DFT (r2SCAN) predicts that MgZrBi [P4/nmm] has a bulk modulus of 67 GPa. In the lab, MgSO4 (Cmcm) shows a bulk modulus of 64.11 GPa (neutron powder diffraction to 6.4 GPa at room temperature). DFT (r2SCAN) predicts that alpha-magnesium sulfate has a bulk modulus of 77 GPa. DFT (r2SCAN) predicts that Zr3GeC [Cmcm] has a bulk modulus of 153 GPa. DFT (r2SCAN) gives 2H-silver indium oxide [P6_3/mmc] a bulk modulus of 127 GPa. r²SCAN+rVV10 predicts that PrSF [P4/nmm] has a bulk modulus of 109 GPa. DFT-PBEsol gives Mg36TcIr17 [P4/mmm] a bulk modulus of 79 GPa. DFT (r2SCAN) gives Hf4PdAg [P4/mmm] a bulk modulus of 131 GPa. DFT (r2SCAN) gives Ba2Ag5Al5 [Cmmm] a bulk modulus of 67 GPa. r²SCAN+rVV10 gives TlNdTe2 [R-3m] a bulk modulus of 34 GPa. DFT-PBEsol gives Ti2V2C3 [C2/m] a bulk modulus of 218 GPa. r²SCAN+rVV10 gives Dy4InSe3 [I4/mmm] a bulk modulus of 77 GPa. r²SCAN+rVV10 predicts that HfP2O6F2 [P-3m1] has a bulk modulus of 39 GPa. DFT (r2SCAN) predicts that NdRuAsO [P4/nmm] has a bulk modulus of 109 GPa. r²SCAN+rVV10 gives Bi24IrTe23Se24 [Cm] a bulk modulus of 30 GPa. DFT (r2SCAN) gives Fe2Pd5 [C2/c] a bulk modulus of 174 GPa. DFT (r2SCAN) gives Zr4NbC5 [C2/m] a bulk modulus of 246 GPa. r²SCAN+rVV10 gives trirutile-type magnesium bismuthate a bulk modulus of 147 GPa. DFT (r2SCAN) gives TiWC2 [R-3m] a bulk modulus of 324 GPa. r²SCAN+rVV10 predicts that Bi7RhSb24Se48 [Cm] has a bulk modulus of 28 GPa. DFT (r2SCAN) gives Hg16Cd15MoO16Se16 [P1] a bulk modulus of 56 GPa. r²SCAN+rVV10 gives CaHg2Bi [I4/mmm] a bulk modulus of 47 GPa. r²SCAN+U+rVV10 gives trirutile Cr2TeO6 a bulk modulus of 228 GPa. r²SCAN+rVV10 predicts that Cd2Pb2As3P [C2] has a bulk modulus of 53 GPa. DFT (r2SCAN) gives MgPd14Ga [P4/mmm] a bulk modulus of 173 GPa.